Simulation summary

## InAu2Sb in P4/mmm, -0.5% uniaxial strain along [100]
DFT-HSE06 results
electronic DOS in a window of about ±0.2 eV centered on the Fermi energy: 0.327 states/eV per atom
mean Fermi speed: 12.19 10⁵ m/s

## Ce2PtRh5B2 in I4/mmm
DFT-PBEsol results
remark: doubtful
electronic DOS in a window of about ±0.2 eV centered on the Fermi energy: 1.655 states/eV per atom

## ordered SnPbSe0.5Te1.5 in I4/mmm
PET-OMAD-S (machine-learned potential) results
lowest zone-center optical phonon frequency (negative if imaginary): -75.52 cm⁻¹

## Ti2IrPtNi2Al2 in P-4m2
DFT-HSE06 results
atomic volume: 14 Å³ per atom

## Ti2CrN3 in I4/mmm, -0.75% biaxial strain in the (001) plane
DFT-PBEsol results
strain energy per atom: 2.384 meV per atom
mean in-plane stress σ_∥ (positive = tensile): -5.369 GPa

## ordered Ga0.2Al0.8P0.2As0.8 in R3m, on the lattice of InAl4PAs4
DFT-PBEsol results
m_e*: 0.09 mₑ

## PdS2 (palladium disulfide) in Pnnm
mBEEF results
theoretical E_gap: 0.0 eV
lab value: PdS2 (Pbca): band gap = 0.7 eV

## Li2MnSnSe4 in I-4, -1.5% biaxial strain in the (110) plane
DFT-PBEsol results
m_e*: 0.84 mₑ

## Co5Ir in P4/mmm
DFT-PBEsol results
electronic DOS in a window of about ±0.2 eV centered on the Fermi energy: 1.302 states/eV per atom
spin polarization near E_F: -39.68 %
maximum atom-resolved spin moment: 1.661 μ_B

## tetragonal CHN in I4mm, at 4 GPa
rev-vdW-DF2 results
m_e*: 1.10 mₑ

## Fr3Na2AgSbP in R3m
DFT-PBEsol results
m_h* (harmonic average over directions): 0.960 mₑ

## AsSb in P21/m
DFT (LDA) results
electronic DOS in a window of about ±0.2 eV centered on the Fermi energy: 0.191 states/eV per atom
mean Fermi speed: 6.103 10⁵ m/s

## BI3 (boron iodide) in P63/m, at 4 GPa
TASK results
m_e*: 1.11 mₑ

## Hf2ZrO in Cc
r2SCAN+D3(BJ) results
enthalpy of formation: -1.5 eV atom⁻¹

## Ba2IrPtIn4 in Amm2, -1% uniaxial strain along [010]
optPBE-vdW results
theoretical E_gap: 0.0 eV

## Ti2TaMoNi2 in P4mm
EAM (force field) results
remark: doubtful: it relaxed to a cell whose proportions differ from the given one's by over 8%
lowest zone-center optical phonon frequency (negative if imaginary): 97.10 cm⁻¹

## Be8CoIrAl2 in P-4m2, +1% uniaxial strain along [100], other dimensions held
LAK results
m_h* (harmonic average over directions): 0.295 mₑ

## C6H14N4O6 in P21/c, +4.5% biaxial strain in the (100) plane
r2SCANh results
theoretical E_gap: 4.3 eV

## pyrochlore yttrium ruthenate, -3% biaxial strain in the (001) plane, other dimensions held
optPBE-vdW results
magnetic moment per atom: 0.1 μB per atom

## ordered Cs0.5Rb0.5H in P4/mmm, -1.2% biaxial strain in the (110) plane
PBEsol+D3(BJ) results
atomic volume: 22 Å³ per atom

## CuP2MoSe6 in C2/m
PBEsol+DMFT results
largest paramagnetic-state d-shell local moment at long times: 0.428 μ_B
maximum short-time (τ = 0) d-shell moment: 1.785 μ_B
m*/m_band: 1.282

## Al2Ni in I4/mcm
PBEsol+DMFT results
largest paramagnetic-state d-shell local moment at long times: 0.006 μ_B
maximum short-time (τ = 0) d-shell moment: 0.945 μ_B
m*/m_band: 1.060

## Co5NiO8 in R3m
DFT-r2SCAN results
maximum atom-resolved spin moment: 2.560 μ_B

## HoSH in P-6m2
DFT (LDA) results
electronic DOS in a window of about ±0.2 eV centered on the Fermi energy: 4.318 states/eV per atom
mean Fermi speed: 0.258 10⁵ m/s
spin polarization near E_F: -99.05 %
maximum atom-resolved spin moment: 3.830 μ_B